Calculated properties

| Formula | Symmetry | System | lab value | Functional | Remark | Result |
|---|---|---|---|---|---|---|
| monoclinic RbH2IBr2 | No. 8 | - | - | DFT (r2SCAN) | - | calculated minimum direct band gap 5.04 eV |
| monoclinic ZrTe3 | No. 11 | wavelength: 633, thickness: 10 | - | r2SCAN, from the optical spectrum | - | Drude plasma frequency 4.02 eV |
| half-Heusler MnCoSb | No. 216 | - | - | r2SCAN+rVV10 | - | crystal density 7.95 g cm⁻³; E_hull (compound itself excluded from the hull) 58 meV per atom; E_coh per atom 3.90 eV atom⁻¹; total DOS at the Fermi energy 0.66 per eV per atom |
| Nb2O5 | P2 | - | Nb2O5 (amorphous): static permittivity = 41.4 (ac value) | hybrid DFT (HSE06) | - | static dielectric constant 33.0 |
| hexagonal CuRhO2 | No. 194 | - | CuRhO2 (3-layer polytype, R-3m): band gap = 1.9 eV (powder, absorption edge in diffuse reflectance) | hybrid DFT (HSE06) | - | calculated E_g 2.25 eV |
| monoclinic Bi2O2(C4O4) | No. 12 | - | - | r2SCAN+rVV10 | - | crystal density 6.11 g cm⁻³; E_hull (compound itself excluded from the hull) 322 meV per atom; E_coh per atom 5.27 eV atom⁻¹ |
| rhombohedral GaTiO3I | No. 148 | - | - | r2SCAN with independent particles and G0W0's gap, where absorption reaches 1 per μm | by direct transitions alone, 0.17 eV above the indirect gap | threshold energy hν for an absorption coefficient of 1 per micron 3.99 eV |
| orthorhombic RbAu | No. 63 | - | RbAu (CsCl type, Pm-3m): density = 6.78 g/cm³ | r2SCAN+rVV10 | - | crystal density 6.78 g cm⁻³; E_hull (compound itself excluded from the hull) -4 meV per atom; E_coh per atom 2.58 eV atom⁻¹ |
| monoclinic BiNbO2Cl4 | No. 6 | - | - | r2SCAN+rVV10 | - | volume per atom 23.3 Å^3/atom |
| orthorhombic Nb5W | No. 65 | - | - | B3LYP | - | enthalpy of formation -0.03 eV atom⁻¹ |
| trigonal Hf3TaSn2B4 | No. 156 | - | - | DFT (PBEsol) | - | volume per atom 14.0 Å^3/atom |
| hexagonal Sc2InC | No. 194 | - | - | DFT (PBEsol) | - | enthalpy of formation -0.59 eV atom⁻¹ |